First-principles data

| crystal | symmetry | system | theory | volume [Å³/atom] | experiment |
|---|---|---|---|---|---|
| NaAu9Zn3 | C2/m | - | r2SCAN | 17.7 | - |
| ZnBiSb | C2/m | - | r2SCAN | 30.9 | - |
| NiBeP | Pnma | no spin | r2SCAN | 11.1 | - |
| MgCu$_3$Au$_4$ | I4/mmm | - | r2SCAN | 15.2 | - |
| HfIr$_2$ | I4$_1$/amd | - | PBEsol | 15.7 | - |
| Ti7RuAl24 | P4/mmm | - | r2SCAN | 15.4 | - |
| NaMo6Se8 | R-3 | - | r2SCAN | 21.4 | volume 20.66 Å³/atom (300 K, diffraction) |
| Al$_2$CTe | I-42d | - | r2SCAN | 18.7 | - |